Computed values

We ran HSE06 hybrid DFT on AlTiTaO₆ (space group P321, No. 150) and found that its ΔEf is -3.1 eV atom⁻¹.
When InOsO₄ (space group I4₁md, No. 109) is calculated with HSE06 hybrid DFT, the computed energy band gap is 1.7 eV.
We ran r2SCAN+U on CrV2O6 (space group P21) and found that its V/N is 10 Å3/atom.
We ran r2SCAN+rVV10 on CrMoO₅ (space group P-1, No. 2) and found that its V/N is 13 Å3/atom.
We ran r2SCAN meta-GGA on CoNi2In5 (space group C222) (remark: the magnetic order is undecided) and found that its maximum magnetic moment on an individual atom is 1.74 Bohr magnetons, its magnetization is 0.13 T, its abs(P(EF)) is 5 % and its energy gain of the FM state over the most stable alternative spin configuration is 0.0 meV per magnetic atom.
We ran r2SCAN meta-GGA on ZnGaN₂ (space group P3m1, No. 156) and found that its crystallographic density Dx is 5.52 g/cm³, its formation energy with respect to competing phases is 57 meV atom⁻¹, its crystal binding energy relative to isolated atoms is 3.76 eV atom⁻¹ and its DOS at EF is 0.05 per eV per atom.
When FeTiSiO₅ (space group Cc, No. 9) is calculated with r2SCAN+U, the magnetization M is 0.0 Bohr magnetons per atom.
We ran HSE06 hybrid DFT on MgMn₂Te₃ (space group I4/mmm, No. 139) and found that its computed Eg^dir is 1.18 eV and its computed Eg (with SOC) is 0.74 eV.
We ran r2SCAN+rVV10 on K₇Mg₃Os₂Nb₂O₁₂F₉ (space group P4/nmm, No. 129) and found that its V/N is 12 Å3/atom.
When Cr₃GeC (space group Cmcm, No. 63) (double counting: fixed, bands: pbesol, kelvin: 600) is calculated with PBEsol+DMFT at 600 K with a fixed double counting, paramagnetic, the paramagnetic DMFT band gap is 0.0 eV, the DMFT mass enhancement is 1.69, the DMFT-calculated electronic heat capacity coefficient per f.u. is 24.2 mJ/(mol K²), the largest persistent on-site moment along one axis in the paramagnetic DMFT solution is 0.79 Bohr magnetons and the maximum instantaneous local moment along a single axis (DMFT) is 2.11 Bohr magnetons.
When SbBSeS₃ (space group P2₁2₁2₁, No. 19) is calculated with r2SCAN+rVV10, the crystallographic density Dx is 3.55 g/cm³, the formation energy with respect to competing phases is 118 meV atom⁻¹ and the crystal binding energy relative to isolated atoms is 3.74 eV atom⁻¹.
We ran r2SCAN meta-GGA on a (10-10) slab of LaMn₂N₂ (space group P-3m1, No. 164) and found that its vacuum work function is 2.7 eV.
We ran the learned potential PET-MAD, at its own relaxed structure and not DFT's on ZrSi₂N₄ (space group Cc, No. 9) and found that its V0 (MLIP-relaxed structure) is 12.20 Å3/atom, its MLIP formation energy (MLIP-relaxed structures) is -1.349 eV atom⁻¹ and its machine-learned force field energy above the hull of competing phases at MLFF-optimised geometries is 106 meV atom⁻¹.
We ran r2SCAN+U on FeMo3O6 (space group Iba2) (remark: the magnetic order is undecided) and found that its maximum magnetic moment on an individual atom is 3.47 Bohr magnetons, its magnetization is 0.00 T and its energy gain of the FM state over the most stable alternative spin configuration is -25 meV per magnetic atom.
When Mg₁₉SbC₂ON₇S₂ (space group P6₃/mmc, No. 194) is calculated with r2SCAN meta-GGA, the bulk modulus is 96 GPa.
We ran r2SCAN meta-GGA on MgTaO (space group C2/m, No. 12) and found that its crystallographic density Dx is 9.91 g/cm³, its formation energy with respect to competing phases is 60 meV atom⁻¹, its crystal binding energy relative to isolated atoms is 6.09 eV atom⁻¹ and its DOS at EF is 0.36 per eV per atom.
When Ba₂RhNbO₆ (space group Fm-3m, No. 225) is calculated with DD-r2SCANH with spin-orbit coupling, the offset of the lowest direct gap above the band gap computed with DD-r²SCANH is 0.00 eV.
We ran r2SCAN+U+rVV10 on Sn₂VO₆ (space group Pmn2₁, No. 31) and found that its V/N is 11 Å3/atom.
We ran r2SCAN+rVV10 on Cr₃TeSe₂ (space group Cmcm, No. 63) and found that its maximum magnetic moment on an individual atom is 3.70 Bohr magnetons, its magnetization is 1.14 T, its abs(P(EF)) is 100 % and its energy gain of the FM state over the most stable alternative spin configuration is 30.4 meV per magnetic atom.
When BaSn₂AsN (space group P2₁/c, No. 14) is calculated with r2SCAN meta-GGA, the ΔEf is -0.3 eV atom⁻¹.
When B2As (space group C2/m) is calculated with r2SCAN+rVV10, the computed energy band gap is 1.8 eV.
When LaGaWO₆ (space group P6₃/m, No. 176) is calculated with r2SCAN meta-GGA, the ΔEf is -2.5 eV atom⁻¹.
When a (001) slab of Ni₉Ge (space group P4/m, No. 83) is calculated with DFT (PBEsol), the surface energy per unit area is 2.5 J m-2.
In experiments on Al2Se3 (Cc), the volume is 24.63 Å³/atom (diffraction). We ran r2SCAN+rVV10 on Al2Se3 (space group Cmce) (no spin) and found that its V/N is 26 Å3/atom.